Simulation summary

compound & symmetry & system & method & remark & result & lab value \\
\hline
palmierite-type Sr$_3$V$_2$O$_8$ & - & ε$_{biax}$ = +3% in the (0001) plane & B1WC & - & calculated band gap 5.16 eV & unstrained Sr3V2O8 (R-3m): band gap 3.75 eV (powder, UV-vis diffuse reflectance) \\
Mn$_2$RuGa$_3$ intermetallic & P4/mmm, tetragonal & - & DFT-r2SCAN & - & net magnetization 0.00 μB per atom & - \\
CrFe$_5$Pt intermetallic & R3m, rhombohedral & - & SevenNet-l3i5 (machine-learned potential) & - & atomic volume 12.2 Å3/atom & - \\
titanium tin platinum sulfide (TiSn$_2$PtS$_8$) & Cm, monoclinic & - & r²SCAN+rVV10 & - & ΔE$_f$ -0.79 eV atom⁻¹ & - \\
scandium titanium oxide (Sc$_3$TiO) & Pm$\bar{3}$m, cubic & - & SCAN & not the ground state & atomic volume 17.9 Å3/atom & - \\
Ti$_2$PtSiGe & I4/m, tetragonal & - & DFT-HSE06 & - & atomic volume 15.0 Å3/atom & - \\
CrPd2O6 & C2/m & spins alternating (001) planes & r²SCAN+rVV10 & - & atomic volume 11.1 Å3/atom & - \\
SrGeF & R-3m & +2.25% shear strain between [1-100] and [11-20] & DSH & - & calculated band gap 1.20 eV & - \\